According to PET-MAD-S 1.6 (machine-learned potential), CaScPt2Ga2 (P-3m1) has a volume of 19.2 Å³ per atom. According to DFT (PBEsol), Na2CaCd2Te4 (sodium calcium cadmium telluride) (C2/m) has a volume of 30.8 Å³ per atom. At the SCAN+rVV10 level, LiAlTe2 (P-3m1) shows a volume of 23.9 Å³ per atom. According to DFT (PBEsol), InGa3As2Sb2 (Amm2) (under 4 GPa) has a volume of 25.3 Å³ per atom. At the DFT (PBEsol) level, Be2ZnHgS4 (P-42m) (-0.5% biaxial strain in the (001) plane) shows a volume of 17.7 Å³ per atom. At the r2SCAN+rVV10 level, Au3Sb (gold antimonide) (I4/mmm) shows a volume of 19.1 Å³ per atom. According to PET-MAD-S 1.6 (machine-learned potential), Cd4SSeTe2 (R3m) ((0001) in-plane biaxial strain of -0.5%) has a volume of 30.8 Å³ per atom. At the HSE06 hybrid DFT level, Ta2NbRuN4 (tantalum niobium ruthenium nitride) (Pmm2) shows a volume of 10.6 Å³ per atom. According to BEEF-vdW, PdPtSi2 (palladium platinum silicide) (Pmc21) has a volume of 15.4 Å³ per atom. When unstrained VNi3 (I4/mmm) is measured, the volume is 11.14 Å³/atom (diffraction). According to CHGNet 0.3.0 (machine-learned potential), D022 VNi3 (I4/mmm) (+0.8% uniaxial strain along [001]) has a volume of 11.2 Å³ per atom. Experimentally, ZrB2 (P6/mmm) has a volume of 10.18 Å³/atom (diffraction). According to r2SCAN meta-GGA, AlB2-type ZrB2 (P6/mmm) has a volume of 10.3 Å³ per atom. At the r2SCAN+D3(BJ)-ATM level, Cd3HgS3Te (Cm) shows a volume of 27.4 Å³ per atom. At the SevenNet-l3i5 (machine-learned potential) level, LaNiSiN (P4/nmm) shows a volume of 15.5 Å³ per atom. At the DFT (PBEsol) level, intermetallic La2Au3Ag (Pmm2) shows a volume of 23.4 Å³ per atom. According to DFT (PBEsol), Ge5Si3 (Cm) (+2% biaxial strain in the (010) plane) has a volume of 22.3 Å³ per atom. At the HSE06 hybrid DFT level, Y2CoGe (Amm2) shows a volume of 21.4 Å³ per atom. According to r2SCAN+D3(BJ)-ATM, Be3CdZn2Te6 (beryllium cadmium zinc telluride) (P3m1) has a volume of 26.2 Å³ per atom. According to DFT (PBEsol), intermetallic SrIn5 (P6/mmm) has a volume of 26.7 Å³ per atom. At the PET-OMat-S (machine-learned potential) level, YAlN2 (yttrium aluminum nitride) (P3m1) shows a volume of 14.5 Å³ per atom. Experimentally, unstrained V2B3 (Cmcm) has a volume of 8.41 Å³/atom (diffraction). At the r2SCAN meta-GGA level, V2B3 (vanadium boride) (Cmcm) (+1% axial strain in the [100] direction) shows a volume of 8.3 Å³ per atom. According to DFT (PBEsol), intermetallic MnCoZn4 (P4/mmm) has a volume of 12.6 Å³ per atom. According to DFT (PBEsol), Si4C3Ge (I-42m) has a volume of 12.5 Å³ per atom. Experiment gives Nb3As (P42/n) a volume of 17.22 Å³/atom (diffraction). According to HSE06 hybrid DFT, Nb3As (niobium arsenide) (Pm-3n) has a volume of 16.6 Å³ per atom. According to r2SCAN meta-GGA, Ti2W3C5 (Amm2) has a volume of 10.5 Å³ per atom. According to DFT (PBEsol), CoPtGe (cobalt platinum germanide) (F-43m) has a volume of 14.6 Å³ per atom. At the DFT (PBEsol) level, Na2LiTaS4 (sodium lithium tantalum sulfide) (P-42m) shows a volume of 35.6 Å³ per atom. When unstrained MgO (Fm-3m) is measured, the volume is 9.34 Å³/atom (diffraction). At the rigid-ion Morse (force field) level, MgO (magnesium oxide) (Fm-3m) (-1% axial strain in the [001] direction) shows a volume of 9.5 Å³ per atom. At the r2SCAN meta-GGA level, Ba2CuO3 (barium copper oxide) (Immm) shows a volume of 17.0 Å³ per atom. According to DFT (PBEsol), Ca2ZnF6 (P-3m1) has a volume of 11.6 Å³ per atom. According to DFT (PBEsol), Al5As3Bi2 (R3m) has a volume of 26.2 Å³ per atom. According to DFT (PBEsol), PdAu2Zn2 (R-3m) (at 4.5 GPa) has a volume of 14.7 Å³ per atom. According to DFT (PBEsol), LuAuO2 (lutetium gold oxide) (R-3m) has a volume of 15.4 Å³ per atom.